First-principles data

NaTmO2 in I41/amd, +3% biaxial strain in the (001) plane, other dimensions held by PBE → maximum spin magnetic moment on a single atom 1.808 μ_B, energy relative to the unstrained structure 19.16 meV per atom, average in-plane stress (tensile positive) 7.223 GPa
EuRh2Sn4 in Cmcm by PBE+U → maximum spin magnetic moment on a single atom 6.730 μ_B
Pb4CrBi3O13 in R3m by r2SCAN → maximum spin magnetic moment on a single atom 2.780 μ_B
LiCrPBr in P3m1, +4.5% equibiaxial strain in (0001), other strain components zero by HSE06 → maximum spin magnetic moment on a single atom 3.343 μ_B
BiVBr6, free-standing 2D crystal, uniaxial Δa/a0 = +3% at fixed transverse dimensions, with a the shortest lattice vector by WC → maximum spin magnetic moment on a single atom 1.854 μ_B
manganese (Mn) in Im-3m by r2SCAN (remark: not the ground state) → maximum spin magnetic moment on a single atom 1.122 μ_B; vs experiment: Mn (α (A12), I-43m): ordered moment = 0.5 μB (for Mn, 24g2 site)
NiBi2SiO6 in R3 by PBEsol → maximum spin magnetic moment on a single atom 1.588 μ_B
BaFe2P2O8 in P-1, +2.4% uniaxial strain along [010] by LDA+U → maximum spin magnetic moment on a single atom 3.650 μ_B; vs experiment: unstrained BaFe2P2O8 (R-3): ordered moment = 5 μB (for Fe, powder neutron diffraction)
AuMnAs in P4/nmm, on the lattice of CuMnAs by r2SCAN+rVV10 → maximum spin magnetic moment on a single atom 3.671 μ_B
NaTi2Ni6O13 in R-3 by r2SCAN → maximum spin magnetic moment on a single atom 1.150 μ_B
BeTaMoNi3 in P-3m1 by PBE → maximum spin magnetic moment on a single atom 0.000 μ_B
Gd3Au2HgGa8 in Immm by PBE+U → maximum spin magnetic moment on a single atom 6.950 μ_B